{"formula": "MgPbSn4S6", "sg": "P2/m", "xc": "GGA-PBEsol", "bulk modulus K [GPa]": 60}
{"formula": "V2ZnCu", "sg": "P4mm", "xc": "GGA-PBEsol", "heat of formation [eV/atom]": 0.08}
{"formula": "Mg6GeO8", "sg": "Fm-3m", "case": "biaxially strained by -3% in the (001) plane", "xc": "HSE06 hybrid DFT", "calculated direct band gap [eV]": 6.410}
{"formula": "In6Al2O", "sg": "Fm-3m", "xc": "r2SCAN meta-GGA", "lowest q = 0 optical phonon frequency ν_opt (minus sign if imaginary) [1/cm]": -43.77}
{"formula": "CaMg3Se4", "sg": "Cm", "xc": "GGA-PBEsol", "bulk modulus K [GPa]": 39}
{"formula": "B2 VRu", "sg": "Pm-3m", "case": "-1% biaxial strain in the (111) plane", "xc": "HSE06 hybrid DFT", "mean atomic volume [Å3/atom]": 13.0, "measured": "unstrained VRu (Pm-3m): volume 13.50 Å³/atom (diffraction)"}
{"formula": "K2NaLiZn2S4", "sg": "C222", "xc": "TASK", "remark": "doubtful", "direction-averaged hole mass m_h (harmonic mean) [m0]": 1.324}
{"formula": "LuBiO3", "sg": "R3c", "xc": "r2SCAN meta-GGA", "cell parameter a [Å]": 5.955, "c-axis lattice parameter [Å]": 14.90, "crystallographic density D_x [g/cm³]": 9.407, "average nearest-neighbour interatomic distance [Å]": 2.180, "average distance between Bi and its 6 nearest neighbours [Å]": 2.424}
{"formula": "PbSnO3", "sg": "R-3", "xc": "r2SCAN meta-GGA", "cell parameter a [Å]": 5.431, "crystallographic density D_x [g/cm³]": 7.131, "average nearest-neighbour interatomic distance [Å]": 2.106, "d_min(Sn–first shell) [Å]": 2.068, "longest Sn bond length in the first coordination shell [Å]": 2.071, "measured": "PbSnO3 (phase not stated): density 8.1 g/cm³"}
{"formula": "Cd2ICl3", "sg": "Cm", "xc": "rVV10", "heat of formation [eV/atom]": -1.17}
{"formula": "HfZr3C4", "sg": "Pm-3m", "xc": "r2SCAN+rVV10", "N(E) within ~0.4 eV of E_F [states/eV per atom]": 0.131}
{"formula": "Fr2MoCuI6", "sg": "Fm-3m", "case": "at 0.5 gigapascals", "xc": "BEEF-vdW", "remark": "not the ground state; without LO-TO splitting", "highest optical phonon frequency at Γ [1/cm]": 152}
{"formula": "ZrAg5O3", "sg": "P31m", "xc": "AM05", "mean atomic volume [Å3/atom]": 15.1}
{"formula": "Nb2Mo4IrPt", "sg": "Pmmm", "xc": "SCAN", "calculated E_gap [eV]": 0.00}
{"formula": "zinc-blende BeSe", "case": "at 10 gigapascals", "xc": "SOGGA11", "remark": "without LO-TO splitting", "highest optical phonon frequency at Γ [1/cm]": 583, "measured": "BeSe (F-43m): highest zone-centre phonon 501 cm⁻¹ (film, Raman scattering)"}
{"formula": "Ti3Ni", "sg": "Pm-3n", "xc": "GGA-PBEsol", "mean atomic volume [Å3/atom]": 14.5}